DFT results

fluorite-type Ga2Pt (Fm-3m, no. 225), [001] axis strained by +2%, remaining dimensions unchanged; r2SCAN; lowest optical phonon at the zone centre (negative if imaginary) 155.3 cm⁻¹; resistivity from phonons at 300 K (in the basal plane) 11.65 μΩ cm; resistivity from phonons at 300 K (along c) 10.91 μΩ cm; electron-phonon coupling constant λ 0.703; electrons' mean free path at 300 K 7.737 nm [measured: unstrained Ga2Pt (Fm-3m): resistivity 19.05 μΩ cm (single crystal, 293 K, four-probe)]
Bi2CaO6 (P-31m, no. 162); PBEsol+D3(BJ) (remark: doubtful); hole mass (harmonic mean over directions) 3.256 m_e
Al4NP3 (P3m1, no. 156); vdW-DF3-opt2; formation energy -0.65 eV/atom
MoNbN (P4/nmm, no. 129), biaxial ε∥ = -1%, (001) plane; r2SCAN (remark: without LO-TO splitting); highest zone-center phonon 575 cm-1
LuMgNO (Pmma, no. 51); PBEsol (remark: without LO-TO splitting); highest zone-center phonon 535 cm-1
CuWTi2 (P4/mmm, no. 123); r2SCAN; density of states within about 0.2 eV of the Fermi level 0.941 states/eV per atom; mean Fermi velocity 3.494 10⁵ m/s; shear modulus (Hill average) 56.03 GPa; Young's modulus (Hill average) 150.5 GPa; elastic constant C11 236.7 GPa; elastic constant C12 152.1 GPa
LiNa2Sb (P6_3/mmc, no. 194); PBEsol (remark: without LO-TO splitting); highest zone-center phonon 319 cm-1
SnCoTa (F-43m, no. 216), in the VCoSn lattice; PBEsol; magnetic moment 0.00 μB/atom
Ga3P2Sb (I-4m2, no. 119); PBEsol; lowest optical phonon at the zone centre (negative if imaginary) 60.51 cm⁻¹; mean lattice thermal conductivity at 300 K 22.56 W/(m K); lattice thermal conductivity across the c axis at 300 K 25.92 W/(m K); mean lattice thermal conductivity at 300 K with a single isotope of each element 23.40 W/(m K)
CdMgTe2 (P4/mmm, no. 123); rev-vdW-DF2 (remark: without LO-TO splitting); highest zone-center phonon 146 cm-1
Zn4MgTe4Se (I-4, no. 82); HLE16; electron effective mass 0.19 m_e
KGeO6I (P312, no. 149), uniaxially strained by +1.2% along [1-100]; r2SCAN (remark: without LO-TO splitting); highest zone-center phonon 716 cm-1
KAuS2 (Pmmm); PBEsol; formation energy -0.57 eV/atom
mercury(II) cyanamide (HgCN2) (P2_1/c, no. 14), uniaxially strained by -1.2% along [001]; r2SCAN+rVV10; calculated band gap 2.18 eV
AuKC2 (P4_2/mmc, no. 131); r2SCAN; lowest optical phonon at the zone centre (negative if imaginary) 24.99 cm⁻¹; mean electronic relative permittivity 3.962; long-wavelength refractive index (mean over directions) 1.990; birefringence (extraordinary less ordinary index) -0.367
Al2SiS (I-42d, no. 122); LDA; lowest optical phonon at the zone centre (negative if imaginary) 110.8 cm⁻¹
marcasite-type ruthenium dinitride, uniaxially strained by +4.5% along [001]; r2SCAN-L; energy relative to the unstrained cell 18.30 meV/atom; uniaxial stress, positive in tension 14.00 GPa
BiSnIn2Co (P3m1, no. 156); HSE06; formation energy 0.29 eV/atom
SnSi3 (P-4m2, no. 115), uniaxially strained by -1.5% along [100]; LDA (remark: doubtful: the gap is so narrow that the bands may be crossed or inverted); calculated smallest direct gap 0.343 eV
TaNaOCl4 (C2, no. 5), biaxial ε∥ = -2.4%, (100) plane; MACE-MPA-0+D3(BJ) (machine-learned potential); lowest optical phonon at the zone centre (negative if imaginary) -56.34 cm⁻¹
CaIn2Ge2 (P-3m1); OFR2; density of states within about 0.2 eV of the Fermi level 0.119 states/eV per atom
PtMnO4 (P-1, no. 2); MS0; largest spin moment on one atom 2.841 μB
NiVSi (C2/m, no. 12); SevenNet-0 (machine-learned potential) (remark: doubtful: it relaxed to a cell whose proportions differ from the given one's by over 8%); volume 12.2 Å³/atom
β-silicon nitride; HSE06; calculated band gap 5.79 eV [measured: Si3N4 (amorphous): band gap 5.0 eV (298 K)]
Be4HgS5 (I-4m2, no. 119), uniaxially strained by -3% along [110]; PBE0; calculated smallest direct gap 3.760 eV
InSbTe4 (C2/m, no. 12); HSE12s+SOC; calculated band gap 0.00 eV
Lu3Pd6Ag2Au (C2/m); AM05; calculated band gap 0.00 eV
Ba2AsTaO6 (Fm-3m); PBEsol; formation energy -2.57 eV/atom
YHBr2 (P6_3/mmc, no. 194), biaxial ε∥ = +2.4%, (0001) plane; r2SCAN+D3(BJ); lowest optical phonon at the zone centre (negative if imaginary) 18.90 cm⁻¹
vanadium monoxide (VO) (P4/nmm, no. 129); LDA; volume 8.4 Å³/atom [measured: VO (Fm-3m): volume 8.57 Å³/atom (diffraction)]
nickel diantimonide (NiSb2) (Fm-3m, no. 225), in the PtSb2 lattice; optB88-vdW; lowest optical phonon at the zone centre (negative if imaginary) 79.46 cm⁻¹
GaInN2 (Cm, no. 8); PBEsol; bulk modulus 156 GPa